{"compound": "HfSnS3Se", "space_group": "Cm, No. 8", "system": "biaxially strained by -2% in the (001) plane", "method": "PBE+D3(BJ)", "theoretical energy band gap [eV]": 0.00}
{"compound": "CsBr (cesium bromide)", "space_group": "Fm-3m, No. 225", "system": "constrained to the CsCl lattice", "method": "revPBE", "theoretical smallest valence-to-conduction band gap at the same k-point [eV]": 4.972, "experiment": "unstrained CsBr (Pm-3m): band gap = 7.3 eV"}
{"compound": "HgSO4 (mercuric sulfate)", "space_group": "F-43m, No. 216", "method": "AM05", "theoretical energy band gap [eV]": 1.37, "experiment": "HgSO4 (Pmn21): band gap = 4.13 eV (298 K, UV-Vis-NIR transmittance)"}
{"compound": "BaHfAsBi", "space_group": "R3m, No. 160", "method": "PET-MAD-S 1.6 (machine-learned potential)", "volume [A^3/atom]": 30.0}